Computed values

L12 TiCo3 [Pm-3m], -3.6% biaxial strain in the (111) plane by GGA-PBEsol → atomic volume 10 Å^3/atom [experiment: unstrained TiCo3 (Pm-3m): volume 11.38 Å³/atom (diffraction)]
TiMo [Imma] by MACE-MPA-0 (machine-learned potential) → atomic volume 16 Å^3/atom
MgBeCu2F8 [P-1, #2] by GGA-PBEsol → vt (polycrystal) 3.042 km/s, elastic-constant Debye temperature TD 465.6 K
RbMgBiCl6 [P312, #149] by TASK (remark: doubtful) → electron effective mass 2.57 mₑ
Pt3Pd3Ge2Si [P-6, #174] by r²SCAN → atomic volume 15 Å^3/atom
Na2LiAg3C6 [R32, #155] by HSE → calculated bandgap 3.1 eV
N [P63/mmc, #194], P = 1.5 GPa by HSE06+D3 (remark: doubtful: two programs disagree under rVV10) → lattice constant c 7.041 Å, minimum first-shell distance around N 1.102 Å, d_max from N to its first coordination shell 1.102 Å, relative volume change -18.38 % [experiment: N2 (β-N, P63/mmc) at ambient pressure: a = 4.046, c = 6.629 Å]
Ta3Rh [Fm-3m, #225] by RPA@PBEsol (remark: doubtful: it includes the strain energy of another functional's geometry) → formation enthalpy -0.3 eV atom⁻¹
MgGa2As2O7 [R32, #155] by GGA-PBEsol → formation enthalpy -1.7 eV atom⁻¹
Cd3Hg3S2Se4 [P3m1, #156] by Stillinger-Weber (force field) → elastic tensor component C44 23.96 GPa, Poisson's ratio (Voigt–Reuss–Hill average) 0.295, polycrystalline P-wave velocity 3.682 km/s, vt (polycrystal) 1.984 km/s, elastic-constant Debye temperature TD 220.1 K
TiTaAu [P4/nmm, #129] by GGA-PBEsol → lowest Γ-point phonon frequency excluding acoustic modes (imaginary reported as negative) 74.79 1/cm, phonon resistivity ρph perpendicular to c at T = 300 K 22.32 μΩ·cm, ρph(300 K) along c 42.60 μΩ·cm, electron-phonon coupling strength λ 0.517, electronic MFP λe (T = 300 K) 4.034 nm
Ca3Lu4O9 [R32] by MACE-MPA-0+D3(BJ) (machine-learned potential) → Hill shear modulus 57.66 GPa, Young's modulus E in the Hill approximation 150.0 GPa, elastic tensor component C11 216.7 GPa, elastic tensor component C12 104.9 GPa, elastic tensor component C13 59.52 GPa, elastic tensor component C33 247.7 GPa